With PET-OMat-S (machine-learned potential), we obtain for Se substituting for Si (Se_Si) in chalcopyrite MgSiAs2 in I-42d (1 in 8) a substitutional energy of 1.85 eV.

Calculations on I substituting for Se (site 3 of 3) in a sheet of VPtSe3Te (16.7% I) with DFT-r2SCAN yield a vertical height h between the lowest and highest atoms of 3.364 Å, an average distance from the dopant site to its 3 nearest neighbors of 2.915 Å and a relative variation of the area per atom of 2.385 %.

With DFT-r2SCAN, we obtain for W substituting for vanadium (W_V) in KVCl6 in F-43m (1 in 4) (remark: doubtful) a substitutional energy of 0.31 eV.

Calculations on the (100) surface of HfMoGe in Pnma (7.0 Å film) with DFT-PBEsol yield a surface energy per unit area of 2.95 J/m².

With DFT-r2SCAN, we obtain for a neutral Sc vacancy (site 5 of 6) in Sc6InAlN8 in Cm (32-atom cell) a mean outward displacement of first-shell atoms from the defect site of 0.141 Å and a largest displacement of a host atom of 0.152 Å.

With DFT-r2SCAN, we obtain for a neutral missing Te atom (v_Te) (site 2 of 2) in Co2PdNiTe6 in R3 (30-atom cell) (remark: doubtful: it relaxed to a cell whose proportions differ from the given one's by over 8%) a N(E) within ~0.4 eV of E_F of 0.630 states/eV per atom.

Calculations on a neutral missing As atom (v_As) (8-fold site) in K7TaAs4 in Pmn2_1 (24-atom cell) with DFT (LDA) yield a total spin magnetic moment of the cell of 1 Bohr magnetons and a maximum spin magnetic moment on a single atom of 0.278 Bohr magnetons.

Calculations on the (001) surface of K2Pd3Te4 in Fmmm (20.2 Å film) with DFT-HSE06 yield a calculated minimum vertical band gap of 1.137 eV.

With DFT-HSE06, we obtain for the (010) surface of TlHfS2F in P21/m (5.5 Å film) an electron affinity χ of 3.92 eV.

Calculations on Ni substituting for Cr in CuCr2O4 in Fd-3m (12.5% Ni) with DFT-HSE06 (remark: doubtful) yield a total spin magnetic moment of the cell of 18 Bohr magnetons and a maximum spin magnetic moment on a single atom of 2.859 Bohr magnetons.

Calculations on Al4PAs3 in P3m1 with SCAN+rVV10 yield an orientationally averaged effective hole mass (harmonic average) of 0.341 mₑ.

With DFT-HSE06, we obtain for Al substituting for Sc (Al_Sc) in rock-salt ScSe (1 in 16) a N(E) within ~0.4 eV of E_F of 0.419 states/eV per atom.

With DFT-r2SCAN, we obtain for a neutral missing Cl atom (v_Cl) (4-fold site) in α-Gd2NCl3 (24-atom cell) a total spin magnetic moment of the cell of 56.99 Bohr magnetons and a maximum spin magnetic moment on a single atom of 6.850 Bohr magnetons.

With DFT-HSE06, we obtain for a neutral missing In atom (v_In) (13-fold site) in In2Al in Fddd (36-atom cell) a N(E) within ~0.4 eV of E_F of 0.400 states/eV per atom.

With DFT-r2SCAN, we obtain for Si substituting for B (Si_B) (next to 4 N) in B5N3P2 in Imm2 (1 in 35) a substitutional energy of 1.65 eV.

Calculations on a sheet of ZrSn2S5Se in Cm (1 layer) with rVV10 yield a cleavage energy E_cl of 0.34 J/m².

With DFT-HSE06, we obtain for Se substituting for Sb (site 1 of 2) in In3GaSb4 in C2 (1 in 12) a N(E) within ~0.4 eV of E_F of 0.350 states/eV per atom.

Calculations on Pt substituting for Pd (Pt_Pd) in Pd6S in P-31c (1 in 36) with DFT-r2SCAN yield a substitutional energy of 0.15 eV.

With r²SCAN+rVV10, we obtain for Pd substituting for Co (Pd_Co) (next to 4 Co and 8 Ni) in WCo3Ni4 in I4/mmm (1 in 12) (remark: doubtful: it includes the strain energy of another functional's geometry) a substitutional energy of 0.24 eV.

Calculations on the (11-20) surface of ordered In0.25Ga0.75P0.75Sb0.25 in P3m1 (10.1 Å film) with DFT-HSE06 yield a calculated energy gap of 1.54 eV.

With HISS, we obtain for SrAuZn2Ga in Fmm2 a calculated energy gap of 0.00 eV.

Calculations on a two-dimensional (2D) nanosheet of W2SnS4Se2 with PBE0@PBE yield a calculated maximum bandgap in the neighbourhood of the Fermi energy of 1.931 eV and a calculated energy of the lowest unoccupied state relative to the highest occupied state of 1.931 eV.

With DFT-r2SCAN, we obtain for Ru6Al5P in Immm a mean atomic volume of 13.0 Å³/atom.

Calculations on a neutral missing Ti atom (v_Ti) (site 4 of 4) in Ti3Ru2 in P4/mmm (40-atom cell) with DFT-PBEsol yield a N(E) within ~0.4 eV of E_F of 0.580 states/eV per atom.

Calculations on the (010) surface of orthorhombic IrSi (9.7 Å film) with r²SCAN+SOC yield a calculated energy gap of 0.00 eV.

Calculations on Ba2Ag2SeTeF2 in P4mm with DD-r²SCANH yield a calculated maximum bandgap in the neighbourhood of the Fermi energy of 2.850 eV and a calculated energy of the lowest unoccupied state relative to the highest occupied state of 2.850 eV.

With DFT-PBEsol, we obtain for Ge substituting for Ga (site 1 of 3) in Ga3AlP2Sb2 in R3m (1 in 12) a N(E) within ~0.4 eV of E_F of 0.115 states/eV per atom.

Calculations on the (0001) surface of Pt8Ag in P-31m (6.8 Å film) with SevenNet-l3i5 (machine-learned potential) yield a surface energy per unit area of 1.30 J/m².

With DFT-PBEsol, we obtain for Cl substituting for Te (Cl_Te) (5-fold site) in Sc3Te4 in Cmmm (1 in 16) a N(E) within ~0.4 eV of E_F of 0.424 states/eV per atom.

Calculations on the (110) surface of MgYPdAu in F-43m (11.9 Å film) with DFT-HSE06 (remark: doubtful: it includes the strain energy of another functional's geometry) yield a surface energy per unit area of 1.00 J/m².

Calculations on NaFeGe2O6 in C2/c with BEEF-vdW (remark: not the ground state) yield a maximum spin magnetic moment on a single atom of 4.030 Bohr magnetons. As measured, it has an ordered moment of 4.09 μB (for Fe, at 2.5 K, by neutron diffraction).

Calculations on Cs4Se2TeS3 in P1 with MACE-MPA-0 (machine-learned potential) yield a mean atomic volume of 40.4 Å³/atom.